First-principles data

We ran DFT-r2SCAN on Ag2 Rb2 Se1 Te1 [P-6m2] and found that its density is 5.107 g/cm³, its average nearest-neighbor distance is 3.021 Å, its unit-cell parameter a is 4.702 Å, its unit-cell parameter c is 10.08 Å and its mean distance d_avg of the 12 nearest atoms from the Rb site is 3.704 Å.
When RbIn2TlSe4 [P-6m2] is calculated with PBEsol+SOC (remark: doubtful: it includes the strain energy of another functional's geometry), the ΔHf is -0.64 eV per atom.
When Cd1 La2 Mg1 [P4/mmm] is calculated with DFT-HSE06, the ΔHf is -0.27 eV per atom.
When LaCuSb2 [P4/nmm] is calculated with BLYP (remark: doubtful), the N(E) within ~0.2 eV of EF is 0.350 states/eV per atom.
When B1 Ru3 Zr1 [Pm-3m] is calculated with DFT (LDA), the N(E) within ~0.2 eV of EF is 0.537 states/eV per atom.
We ran DFT-PBEsol on Hf2Mo [I4/mmm] and found that its ΔHf is -0.01 eV per atom.
We ran HSEsol on Pt1 Rh5 [P4/mmm] (same cell size and shape as Pd5Pt) (remark: doubtful: it relaxed to a cell whose proportions differ from the given one's by over 8%) and found that its computed band gap is 0.00 eV.
When Ca1 Ga1 Rh1 [P4/nmm] is calculated with DFT-PBEsol (remark: without LO-TO splitting), the highest-frequency Γ mode without LO–TO splitting is 243 1/cm.
Experimentally, SnS (Pnma) at ambient pressure has a volume of 24.19 Å³/atom (diffraction). We ran DFT (LDA) on alpha-tin(II) sulfide (at 4.5 gigapascals) and found that its V/N is 20.9 Å3/atom.
We ran PET-OMat-S (machine-learned potential) on Co2 Fe1 Ru1 Sc2 Zr2 [I4mm] (+1.2% (001) biaxial strain) and found that its energy difference ΔE with respect to the unstrained lattice is 4.043 meV/atom and its mean biaxial stress (tension positive) is 3.299 GPa.
When GaAlP2 [R3m] is calculated with PBEsol+D3(BJ), the structural energy difference relative to the P-4m2 form is -0.92 meV/atom.
When sodium hexafluorobismuthate [P312] is calculated with DFT-r2SCAN, the minimum optical phonon frequency ω_min at the Γ point (imaginary modes negative) is 73.72 1/cm.
We ran DFT (LDA) on Be1 Se2 Zn1 [I-42d] and found that its ΔHf is -0.73 eV per atom.
When Co1 Hf1 P1 [P-62m] (same cell size and shape as NbCoP) is calculated with DFT-PBEsol (remark: doubtful), the ab-plane electron-phonon resistivity at room temperature is 89.94 μΩ·cm, the c-axis ρe-ph at room temperature is 95.52 μΩ·cm, the λe-ph is 0.299 and the conduction-electron mean free path at room temperature is 3.086 nm.
We ran DFT (LDA) on zinc-blende indium(III) antimonide [F-43m] (ε = +3.6% along [110], all other strain components zero) and found that its minimum optical phonon frequency ω_min at the Γ point (imaginary modes negative) is 166.8 1/cm.
We ran MACE-MPA-0 (machine-learned potential) on C1 N4 Nb4 Ta1 [P3m1] and found that its arithmetic mean of the Voigt and Reuss shear moduli is 139.0 GPa, its Young's modulus E in the Hill approximation is 369.2 GPa, its second-order elastic constant C11 is 581.5 GPa, its second-order elastic constant C12 is 261.4 GPa, its second-order elastic constant C13 is 217.8 GPa and its second-order elastic constant C33 is 661.0 GPa.